Cd<sub>4</sub>HgSeTe<sub>4</sub> (R3m, No. 160) by r2SCANh → cell volume per atom 33.7 Å3/atom
4H-carborundum (P6<sub>3</sub>mc, No. 186), biaxial ε<sub>∥</sub> = -1.2%, (0001) plane by EDIP (force field) → cell volume per atom 10.2 Å3/atom; vs observed: unstrained SiC (R3m): volume = 10.33 Å³/atom (diffraction)
In<sub>3</sub>GaAs<sub>4</sub> (Pmm2, No. 25) by r2SCAN meta-GGA → cell volume per atom 27.0 Å3/atom
AgSbSe (C2/m, No. 12) by r2SCAN meta-GGA → cell volume per atom 26.2 Å3/atom
SrPt<sub>3</sub>Ga<sub>2</sub> (P6/mmm, No. 191) by MS1 → cell volume per atom 18.1 Å3/atom
Ti3Pt (Pm-3n) by r2SCAN meta-GGA → cell volume per atom 15.8 Å3/atom; vs observed: volume = 15.91 Å³/atom (diffraction)
ZrSn<sub>2</sub>S<sub>3</sub>Se<sub>3</sub> (P3m1, No. 156), biaxial ε<sub>∥</sub> = +0.5%, (0001) plane by r2SCAN+D3(BJ)-ATM → cell volume per atom 25.0 Å3/atom
Rb2Cu2HfS4 (C222), +3% uniaxial strain along [001] by r2SCAN+SOC → cell volume per atom 24.6 Å3/atom
HfTi<sub>3</sub>N<sub>2</sub> (Imma, No. 74) by r2SCAN meta-GGA → cell volume per atom 13.1 Å3/atom
CrC (chromium monocarbide) (Fm-3m, No. 225), biaxial ε<sub>∥</sub> = -1.6%, (110) plane by optB88-vdW → cell volume per atom 8.6 Å3/atom
Ba<sub>2</sub>N<sub>2</sub>H (C2/c, No. 15), biaxial ε<sub>∥</sub> = -2%, (001) plane by r2SCAN+SOC → cell volume per atom 20.3 Å3/atom
YFe<sub>2</sub>SiP (I4mm, No. 107) by r2SCAN+rVV10 → cell volume per atom 14.0 Å3/atom